First-principles data

With GGA-PBE, we obtain for silver monoxide (Pm-3n) a ΔEf of -0.02 eV/atom. Measurements on AgO (P21/c) find a formation enthalpy of -12 kJ/mol (at 298 K).
Calculations on Cu3MgO4 (P-1) with r²SCAN yield a crystallographic density Dx of 5.90 g/cm^3 and a cohesive energy Ec of 4.34 eV/atom.
Calculations on SrCdSbF (P4/nmm) with r²SCAN yield a crystallographic density Dx of 5.96 g/cm^3, a decomposition energy (negative if stable) of 28 meV per atom and a cohesive energy Ec of 3.54 eV/atom.
With r2SCAN+U fit to orders, Monte Carlo, we obtain for KNiPdF5 (Amm2) a T_N from exchange constants fitted to spin-configuration energies of 446 K.
With r²SCAN, we obtain for barium manganate (I4_1/amd) a crystallographic density Dx of 4.06 g/cm^3, a cohesive energy Ec of 4.92 eV/atom and a density of states at the Fermi level of 0.719 per eV per atom. Experiment gives BaMnO4 (Pnma) a density of 4.85 g/cm³ (298 K).
With r2SCAN+rVV10, we obtain for Hf2PS2 (R-3m) an atomic volume of 20.4 Å³/atom.
Calculations on potassium bromoplatinate (P2_1/c) with HSEsol yield a theoretical minimum direct band gap of 2.47 eV, a theoretical band gap with SOC of 2.43 eV, a crystallographic density Dx of 4.60 g/cm^3 and a decomposition energy (negative if stable) of -95 meV per atom. In the lab, K2PtBr6 (Fm-3m) shows a density of 4.66 g/cm³.
With PBEsol+DMFT at 600 K with a fixed double counting, we obtain for SrLaNi4Pt6 (P6/mmm) (double counting: fixed, kelvin: 600) a spectral weight on magnetic ions normalised to the total at the poorer edge of the DMFT energy gap, assigned 0 if there is no gap or a broad band sets it of 0.0 %.
With r²SCAN, we obtain for ZrTi2TaB6 (Amm2) a bulk modulus B of 254 GPa.
With r2SCANh, we obtain for PtSiS (P2_1) a theoretical minimum direct band gap of 1.92 eV.
With r²SCAN, we obtain for Hf2Nb2N3 (R-3m) (spin polarization neglected) a shear modulus μ of 109 GPa and a modulus of elasticity in tension of 287 GPa.
Calculations on Co2BeSi2 (P-3m1) with r²SCAN yield a magnetic moment per atom of 0.00 μB/atom.